Calculated properties

compound  symmetry  system  functional  volume [Å³ per atom]  experiment
NdIrAl4Si2  P4/mmm  no spin  PBE  18.2  -
BiHgOBr  P4/nmm  -  r²SCAN+rVV10  23.1  -
Li9SbAs2  Immm  -  HSE06  15.2  -
Mn4FeSb4  Imm2  -  r2SCAN  19.8  -
Tb3Ga2  I4/mcm  -  r2SCAN  25.2  -
MnCN2  P6_3/mmc  -  r2SCAN  11.3  -
BaMgSe2  R-3m  -  r²SCANh  27.8  -
Rh3Te3BrCl2  C2/m  -  r²SCAN+rVV10  24.0  -
cubic PdSe2  -  -  r2SCAN  20.2  PdSe2 (Pbca): volume 21.20 Å³/atom (diffraction)
TiO2  P4_2/nmc  -  r2SCAN  9.8  TiO2 (P42/mnm): volume 10.38 Å³/atom (diffraction)
Li4Mn2P3  C2  -  r2SCAN  16.2  -
CsBaSF  P4/nmm  -  r2SCAN  30.8  -